MACE-MPA-0 (machine-learned potential) gives BiAgCs2Cl6 double perovskite in Fm-3m, No. 225 a cell volume per atom of 33 Å^3/atom. In experiments on it, the volume is 31.43 Å³/atom (293 K, diffraction).
optB88-vdW gives MgCs2Cl4 in I4/mmm, No. 139 a cell volume per atom of 31 Å^3/atom. Experiment gives MgCs2Cl4 (Pnma) a volume of 34.72 Å³/atom (diffraction).
r2SCAN predicts that Cd2Sn2S3Se in Cm has a cell volume per atom of 23 Å^3/atom.
r2SCAN predicts that Al3InP3As in Pm, No. 6 has a cell volume per atom of 22 Å^3/atom.
LDA gives Mg4BaO5 in C2/m, No. 12 a cell volume per atom of 12 Å^3/atom.
PBEsol gives VLiF6 in C2/m, No. 12 (ε_[001] = +1.2%, uniaxial) a cell volume per atom of 14 Å^3/atom.
PBEsol gives NiTaGe in P6_3mc, No. 186 a cell volume per atom of 14 Å^3/atom.
BEEF-vdW predicts that MgSnSe2 in P6_3mc, No. 186 has a cell volume per atom of 30 Å^3/atom.
HSE12s predicts that CaZnP in C2/m has a cell volume per atom of 22 Å^3/atom.
GFN1-xTB (tight binding) predicts that GaIn2N3 in P3m1, No. 156 has a cell volume per atom of 16 Å^3/atom.
BLYP predicts that Mg3ZnO4 in P3m1 (-1% uniaxial strain along [0001]) has a cell volume per atom of 13 Å^3/atom.
N12 predicts that SiO2 in P6_322, No. 182 has a cell volume per atom of 16 Å^3/atom. In experiments on SiO2 (P3221), the volume is 12.54 Å³/atom (diffraction).
MS0 gives NaRbS in P4/nmm, No. 129 a cell volume per atom of 28 Å^3/atom. Experimentally, it has a volume of 27.78 Å³/atom (diffraction).
AM05 gives tetragonal TiBaO3 in P4mm, No. 99 a cell volume per atom of 13 Å^3/atom. Experiment gives it a volume of 12.86 Å³/atom (diffraction).
LDA predicts that AlInSc2N4 in Cmmm, No. 65 (-1% (100) biaxial strain) has a cell volume per atom of 10 Å^3/atom.
rMS-RPBEl predicts that RuY2Ca in P4/mmm, No. 123 has a cell volume per atom of 29 Å^3/atom.